HfTiNb4Mn2P4 in #6; PBEsol; computed E_gap 0.0 eV
MgZnSe2(10-10) surface in #166, 4.4 Å thick; r2SCAN+rVV10; computed min. direct gap 0.388 eV
TiWCN in #156, Zr_Ti defect, 25% Zr doping; PBE; density of electronic states g(E) within roughly 0.4 eV on either side of the Fermi level 0.305 states/eV per atom; spin polarisation near the Fermi level -7.05 %; cell spin magnetic moment 3.354 Bohr magnetons; maximum spin magnetic moment on a single atom 0.634 Bohr magnetons
Mg2SiGeO6 in #8; PBEsol; directional harmonic mean hole mass ⟨1/mh*⟩⁻¹ 2.734 m₀; frequency of the highest optical mode at Γ in the computed cell 989.6 cm^-1; enthalpy of mixing ΔH_mix from the C2/m end members MgGeO3 and MgSiO3 10.62 meV per atom
Ba2F2ICl in #99; PBEsol (remark: doubtful: the cell and its end members may not have kept one structure); enthalpy of mixing ΔH_mix from the P4/nmm end members BaFI and BaFCl 22.48 meV per atom
marcasite-type RuP2(110) surface, 7.7 Å thick; PBE; work function Φ 4.8 eV
rock-salt AgCl in Fm-3m; PBEsol; atomic volume 20 Å3/atom [expt.: volume 21.33 Å³/atom (diffraction)]
GaAlP2(11-20) surface in #160, 11.7 Å thick; WC; E_vac − E_CBM 4.2 eV